Calculated properties

We ran LDA on Se4 Sn3 Te2 in P-3m1 (in the unit cell of Pt3Se4Te2) (remark: doubtful: it relaxed to a cell whose proportions differ from the given one's by over 8%) and found that its electronic density of states near the Fermi level (within about 0.2 eV) is 0.343 states/eV per atom.
When Fe1 Hf1 Ti2 in Immm is calculated with LDA, the electronic density of states near the Fermi level (within about 0.2 eV) is 1.084 states/eV per atom and the average band velocity magnitude at E_F is 2.319 10⁵ m/s.
When NiWO4 in P2/c is calculated with GGA-PBEsol (remark: not the ground state), the enthalpy of formation is -1.71 eV atom⁻¹. In experiments on it, the formation enthalpy is -1130 kJ/mol (298 K, Kubaschewski's thermochemical tables).
We ran GW (G0W0@HSE06) on Au1 Ge1 Sc1 in F-43m (-0.8% [111] uniaxial strain) and found that its calculated energy band gap is 0.42 eV.
We ran GGA-PBEsol on Nb4SiC2Sb in P-6m2 and found that its resistivity ρ at 300 K is 27.8 μΩ cm.
We ran LDA on Sn1 Te3 in P4/mmm and found that its enthalpy of formation is -0.09 eV atom⁻¹.
When Cd2 La1 in P6/mmm is calculated with r²SCAN, the unit cell dimension a is 5.100 angstrom, the lattice parameter c is 3.560 angstrom, the theoretical density is 7.531 g/cc, the mean nearest-neighbor separation is 3.110 angstrom and the average distance from Cd to its 3 nearest neighbors is 2.945 angstrom.
When Mg3 Se2 Te2 Zn1 in R3m is calculated with PET-OMat-S+D3(BJ) (machine-learned potential) (remark: without LO-TO splitting), the highest phonon wavenumber at q = 0 (without LO–TO splitting) is 319 cm-1.